Computed values

| Crystal | Space group | System | Theory | Result | observed |
|---|---|---|---|---|---|
| Re3B | Cmcm, no. 63 | -1.6% uniaxial strain along [100] | PET-OMat-S (machine-learned potential) | V/N 13 Å³/atom | unstrained Re3B (Cmcm): volume = 12.21 Å³/atom (diffraction) |
| SbWAs3 | R-3c, no. 167 | - | PBEsol | density of electronic states g(E) within roughly 0.2 eV on either side of the Fermi level 0.482 states/eV per atom | - |